formula	symmetry	system	functional	remark	result	observed
RbCl3 (rubidium chloride)	P-1, #2	(1 0 0) facet, 16.5 Å thick film	HSE12s	-	ionization energy 7.97 eV	-
L12 Co3Ta	-	-	r²SCAN	-	density of states within about 0.4 eV of the Fermi level 0.810 states/eV per atom	-
intermetallic Rh2ZnIn2	P4/mbm, #127	neutral Zn on the In site (Zn_In), 30-site supercell, all Δμ = 0 relative to the elemental phases	HSE06	doubtful: it includes the strain energy of another functional's geometry	formation energy 0.26 eV	-
Mg3MnO4 (magnesium manganese oxide)	I4/mmm, #139	(1 0 0) facet, 10.6 Å thick film	r²SCAN+rVV10	not the ground state	electron affinity 1.83 eV	-
Co2CrIn Heusler alloy	-	In-site Tl (Tl_In), site fraction 1/8	HSE06	-	density of states within about 0.4 eV of the Fermi level 0.446 states/eV per atom; spin polarisation near the Fermi level 6.05 %; net spin moment of the cell 53.15 μB; largest spin moment on one atom 3.247 μB	-
Ti4Ta3NbTe4 (titanium tantalum niobium telluride)	I4mm, #107	-	r²SCAN+D3(BJ)	-	volume 20.9 Å³ per atom	-
intermetallic TaMo(1 0 0) surface	C2/m, #12	4.0 Å thick film	LDA	doubtful: it includes the strain energy of another functional's geometry	surface energy 3.44 J/m²	-
Ag3TiF7 (silver titanium fluoride)	R3m, #160	-	r²SCAN	-	lattice constant a 7.201 Å; lattice constant c 9.724 Å	-
As2Ga6InP5	R3m, #160	neutral vacancy on the P sublattice (V_P) (site 5 of 5), 42-site supercell, all Δμ = 0 relative to the elemental phases	PBEsol	doubtful	formation energy 3.47 eV	-
F2O6P2Ti	P-3, #147	P-site Si (Si_P), site fraction 1/6	r²SCAN+D3(BJ)	doubtful: the moment doesn't fit the electron count, so bands are partly filled on this k-mesh	calculated widest gap near the Fermi level 2.942 eV; calculated gap between filled and empty levels 0.000 eV	-
ZrPd2Sb (zirconium palladium antimonide)	P63/mmc, #194	neutral Sb on the Pd site (Sb_Pd), 32-atom supercell	r²SCAN+SOC	-	density of states within about 0.4 eV of the Fermi level 0.415 states/eV per atom	-
CsLiMgS2 (cesium lithium magnesium sulfide)	C2/m, #12	neutral vacancy on the Mg sublattice (V_Mg), 30-atom supercell	DSH	-	calculated widest gap near the Fermi level 2.998 eV; net spin moment of the cell 2 μB; largest spin moment on one atom 0.491 μB	-
intermetallic TiTaNiAu	P4mm, #99	-	PBEsol	without LO-TO splitting	highest zone-center phonon 266 cm⁻¹	-
AsMnO6Sr	P312, #149	neutral O interstitial (O_i), 27-site supercell, all Δμ = 0 relative to the elemental phases	r²SCAN	doubtful: the run may have ended in a false, metastable or unconverged electronic or spin state	formation energy 0.77 eV	-
intermetallic Ru2CoAl3(1 0 1) surface	P4/mmm, #123	8.4 Å thick film	HISS	doubtful: it includes the strain energy of another functional's geometry	surface energy 2.16 J/m²	-
Ba3RuO5	Immm	-	PBEsol+DMFT	-	largest lasting moment of a d shell in the paramagnet 1.341 μB; largest instantaneous moment of a d shell 1.887 μB; mass enhancement of the quasiparticles 3.358	-
intermetallic Pt2NiAl3	P-4m2, #115	Pt-site Zn (Zn_Pt), site fraction 1/8	r²SCAN	-	density of states within about 0.4 eV of the Fermi level 0.495 states/eV per atom	-
Hf3S2SeTe3	P31m	sheet, 2 layers	optB88-vdW	doubtful	ionization energy 4.87 eV	-
Zr4N3 (zirconium nitride)	P-1, #2	N-site O (O_N) (site 1 of 2), site fraction 1/12	HSEsol	-	density of states within about 0.4 eV of the Fermi level 0.311 states/eV per atom	-
LuScZrO5 (lutetium scandium zirconium oxide)	Cmc21, #36	neutral vacancy on the Lu sublattice (V_Lu), 32-site supercell, all Δμ = 0 relative to the elemental phases	BEEF-vdW	doubtful: it includes the strain energy of another functional's geometry	formation energy 13.16 eV	-
intermetallic Mg3La4Ag	P4/mmm, #123	neutral vacancy on the La sublattice (V_La) (14-fold site), 32-site supercell, all Δμ = 0 relative to the elemental phases	PBEsol	-	formation energy 1.38 eV	-
Ga2MnS2Se2	C2, #5	-	B3LYP	-	calculated widest gap near the Fermi level 2.927 eV; calculated gap between filled and empty levels 2.927 eV; largest spin moment on one atom 4.401 μB	-
YB6	Pm-3m	-	r²SCAN	-	density of states within about 0.4 eV of the Fermi level 0.118 states/eV per atom	-
intermetallic La5Pd2Al	Fmmm, #69	Al-site Zn (Zn_Al), site fraction 1/4	r²SCAN	-	substitution energy 0.34 eV	-
ScTiP (scandium titanium phosphide)	P4/nmm, #129	(0 0 1) facet, 14.1 Å thick film	v2-sregTM	-	work function 2.56 eV	-
Al3As2BP2	Cm, #8	-	GAM	-	electron effective mass 0.34 electron masses	-
intermetallic Ti2FeIr(1 1 0) surface	Fm-3m, #225	4.3 Å thick film	PBEsol	-	surface energy 2.30 J/m²	-
LaNi9In2	P4/mbm	(100) surface, 4.1 Å film	HSE06	-	calculated band gap 0.00 eV	-
Ru2PtAl3	-	(101) film, about 11 Å thick ({310} on the underlying cubic axes)	BEEF-vdW	-	work function 4.13 eV	-
SeSiY2(11-20) surface	R-3m, #166	6.1 Å thick film	r²SCAN	-	density of states within about 0.2 eV of the Fermi level 0.739 states/eV per atom	-
MgNa4Se6Si2	C2, #5	neutral Mg on the Na site (Mg_Na) (site 3 of 4), 26-atom supercell	HSE06	-	calculated widest gap near the Fermi level 2.950 eV; calculated gap between filled and empty levels 0.331 eV; net spin moment of the cell 1 μB; largest spin moment on one atom 0.115 μB	undoped MgNa4Se6Si2 (C2): band gap = 2.85 eV (UV-vis-NIR diffuse reflectance)
Sn2Se3Te	Cc	-	LDA	-	density of states within about 0.4 eV of the Fermi level 0.431 states/eV per atom	-